DFT results

TaRuCN (space group P4/mmm) was studied in r2SCAN, where its electronic DOS in a window of about ±0.2 eV centered on the Fermi energy equals 0.654 states/eV per atom and its Fermi-surface average of v<sub>F</sub> equals 3.896 10⁵ m/s.
tetragonal ordered Ba₀.₅Sr₀.₅HfO₃ (space group P4/mmm) (-2% uniaxial deformation along [001]) was studied in SevenNet-l3i5 (machine-learned potential), where its strain energy E<sub>s</sub> equals 5.678 meV per atom and its applied uniaxial stress (σ > 0 for tension) equals -6.446 GPa.
HfSiO<sub>4</sub> (space group P6<sub>3</sub>mc, No. 186) was studied in PBEsol, where its density ρ equals 3.240 g/cm³, its average nearest-neighbour interatomic distance equals 1.677 angstrom, its lattice constant a equals 5.815 angstrom, its unit-cell parameter c equals 9.472 angstrom and its average Hf-site bond length (4 nearest neighbors) equals 1.931 angstrom. Experimentally, HfSiO4 (hafnon, zircon type, I41/amd) has a density of 7 g/cm³.
berndtite (SnS<sub>2</sub>) (space group P-3m1, No. 164) ((0001) plane strained biaxially by -2.4%) was studied in HSE06, where its calculated E<sub>g</sub> equals 2.08 eV. In the lab, unstrained SnS2 (P-3m1) shows a band gap of 2.28 eV (single crystal, XPS and inverse photoemission).
Ba<sub>2</sub>Mn<sub>3</sub>As<sub>2</sub>O<sub>2</sub> (space group I-4m2, No. 119) (-1% axial strain in the [110] direction) was studied in PBEsol, where its electronic DOS in a window of about ±0.2 eV centered on the Fermi energy equals 0.402 states/eV per atom, its largest on-site spin moment equals 3.362 Bohr magnetons, its strain energy E<sub>s</sub> equals 0.597 meV per atom and its applied uniaxial stress (σ > 0 for tension) equals -0.870 GPa.
Nb<sub>2</sub>RuIrO<sub>8</sub> (space group Cmmm, No. 65) (-3% axial strain in the [010] direction) was studied in PBE, where its electronic DOS in a window of about ±0.4 eV centered on the Fermi energy equals 0.470 states/eV per atom, its electron spin polarization in an energy window around E<sub>F</sub> equals -18.94 %, its largest on-site spin moment equals 0.486 Bohr magnetons, its strain energy E<sub>s</sub> equals 12.80 meV per atom and its applied uniaxial stress (σ > 0 for tension) equals -11.95 GPa.
Nb<sub>2</sub>Se<sub>5</sub> (space group I4/mmm, No. 139) was studied in SevenNet-l3i5 (machine-learned potential), where its volume per atom equals 42.6 A^3/atom.
Y<sub>3</sub>LuSi<sub>6</sub>N<sub>8</sub>O<sub>6</sub> (space group Cm, No. 8) was studied in MACE-MPA-0 (machine-learned potential), where its Hill shear modulus equals 92.04 GPa, its VRH Young's modulus equals 233.4 GPa, its Voigt-Reuss-Hill Poisson ratio ν<sub>VRH</sub> equals 0.268, its polycrystalline longitudinal sound velocity equals 7.805 km s⁻¹, its speed of sound (shear waves, polycrystal) equals 4.395 km s⁻¹ and its elastic-constant Debye temperature T<sub>D</sub> equals 638.0 K.
Pb<sub>4</sub>SnS<sub>5</sub> (space group I4/mmm, No. 139) was studied in PBEsol, where its heat of formation equals -0.53 eV per atom.
Within PBEsol, ScNbC2 (space group R-3m) (-1% biaxial strain in the (11-20) plane) is found to have a volume per atom of 11.3 A^3/atom.
Within AM05, Ta2NbCN2 (space group Amm2) is found to have an electronic DOS in a window of about ±0.4 eV centered on the Fermi energy of 0.236 states/eV per atom.
Within PBEsol, TaNbMoP<sub>3</sub> (space group R3, No. 146) ((10-10) plane strained biaxially by -0.8%) is found to have an electronic DOS in a window of about ±0.2 eV centered on the Fermi energy of 0.409 states/eV per atom, a strain energy E<sub>s</sub> of 2.605 meV per atom and a ⟨σ<sub>∥</sub>⟩ (tension positive) of -3.304 GPa.
Pb<sub>2</sub>LaTaO<sub>6</sub> (space group R-3, No. 148) was studied in MACE-MPA-0+D3(BJ) (machine-learned potential), where its min. optical phonon freq. at Γ (imag. as negative) equals 19.01 cm^-1.
Within PBE, Nb2O5 (space group Pbam) (remark: doubtful: it includes the strain energy of another functional's geometry) is found to have an E − E(I4/mmm) of -61.05 meV per atom.
Hf<sub>2</sub>TiC<sub>3</sub> (space group P-3m1, No. 164) (under biaxial strain of +1.5% in the (0001) plane, other dimensions fixed) was studied in LDA (VWN), where its electronic DOS in a window of about ±0.2 eV centered on the Fermi energy equals 0.155 states/eV per atom.
monoclinic CsH<sub>2</sub>PO<sub>4</sub> (space group P2<sub>1</sub>/m, No. 11) was studied in r2SCAN+D3(BJ), where its calculated E<sub>g</sub> equals 5.97 eV.